- C₆H₆AlIO₂ (space group P1̄): r2SCAN+D3(BJ) (remark: doubtful) effective mass of electrons 4.47 m₀
- CH₄N₂Te (space group Pnma): rVV10 effective mass of electrons 1.08 m₀
- Bi₂Ge₂O₇ (space group Fd3̄m), +2.4% uniaxial strain along [001]: HSE06 hybrid DFT effective mass of electrons 0.54 m₀
- AgBiOSe (space group P4/nmm): r2SCAN meta-GGA effective mass of electrons 0.19 m₀
- rubidium calcium chloride (space group P4/mbm), on the lattice of RbSrCl3: BEEF-vdW effective mass of electrons 0.45 m₀
- AgIn₄AlSe₈ (space group P4̄2m): DFT (PBEsol) effective mass of electrons 0.10 m₀
- BeMn₃Te₄ (space group P4̄m2), +1.5% uniaxial strain along [110]: r2SCAN meta-GGA effective mass of electrons 2.40 m₀
- In4AlP4Sb (space group Imm2), at 1 GPa: DFT (PBEsol) effective mass of electrons 0.06 m₀
- NiAs-type barium oxide, at 16 GPa: GLLB-SC effective mass of electrons 0.48 m₀ [lab value: BaO (phase not stated) at ambient pressure: electron mass 0.86 m_e (500 to 700 K, polaron, Hall mobility)]
- LiCuZnHfS4 (space group P222), -2% uniaxial strain along [010]: HLE16 effective mass of electrons 0.75 m₀
- SrAu₂SnSe₄ (space group I222): DFT (PBEsol) (remark: doubtful) effective mass of electrons 0.46 m₀
- Hf2TiSiO8 (space group Cmm2), -3% biaxial strain in the (001) plane: GLLB-SC (remark: doubtful) effective mass of electrons 2.60 m₀
- CsAg2PS4 (space group I-42m): DFT (PBEsol) effective mass of electrons 0.23 m₀
- C₁₂H₁₀Cl₂CdN₂O₄ (space group P1̄): r2SCAN+D3(BJ) (remark: doubtful) effective mass of electrons 5.81 m₀
- In₂Al₄As₅P (space group P3m1): r2SCAN meta-GGA (remark: doubtful) effective mass of electrons 0.18 m₀
- AgH₄WNO₄ (space group I4̄): r2SCAN+D3(BJ) effective mass of electrons 0.71 m₀
- Pb₄Bi₄Se₅Te₅ (space group Pm): DFT-LDA effective mass of electrons 0.15 m₀
- calcium squarate (space group I4₁/amd), +0.8% uniaxial strain along [100]: LAK effective mass of electrons 2.04 m₀
- SnGeSe₄ (space group P4̄2c): TASK effective mass of electrons 0.22 m₀
- C₆H₄Br₂O₂S (space group Pc), +2% biaxial strain in the (001) plane, other dimensions held: rVV10 (remark: doubtful) effective mass of electrons 0.93 m₀
- Pb₂NbIrO₆ (space group Fm3̄m): HSE06 hybrid DFT effective mass of electrons 0.28 m₀
- Cu₂CdSiSe₄ (space group I4̄2m): HSE06 hybrid DFT effective mass of electrons 0.14 m₀
- MgZnSn2P4O16 (space group C2/m), -1.5% biaxial strain in the (001) plane: DFT (PBEsol) effective mass of electrons 0.48 m₀
- zinc telluride (space group P3̄m1): LDA (VWN) effective mass of electrons 0.12 m₀ [lab value: ZnTe (F-43m): electron mass 0.13 m_e]
- C₁₄H₁₈Br₂At₂N₂ (space group P1̄): DFT (PBEsol) (remark: doubtful: the cell isn't fully relaxed) effective mass of electrons 3.54 m₀
- MgCdZn₄Se₆ (space group P3m1), -0.75% uniaxial strain along [1-100]: HSE06 hybrid DFT effective mass of electrons 0.14 m₀
- Hg₂GeTe₄ (space group I4̄2m): r2SCAN meta-GGA effective mass of electrons 0.09 m₀
- C₂H₆Hg (space group P2₁/c), at 0.5 GPa: rVV10 effective mass of electrons 0.78 m₀
- Sc₂Si₄O₁₁ (space group P1̄), +1.6% uniaxial strain along [100], other dimensions held: r2SCAN+D3(BJ) (remark: doubtful) effective mass of electrons 1.52 m₀
- SbGaF₆ (space group R3̄): AM05 (remark: doubtful) effective mass of electrons 0.85 m₀
- Se₂S (space group P2₁), -1.2% biaxial strain in the (001) plane: GLLB-SC (remark: doubtful) effective mass of electrons 0.68 m₀
- moganite (silica), -3% uniaxial strain along [100]: DFT (PBEsol) effective mass of electrons 0.50 m₀ [lab value: SiO2 (amorphous): electron mass 0.5 m_e (film, tunnelling effective mass, thermally grown thin oxide, Fowler-Nordheim tunnelling)]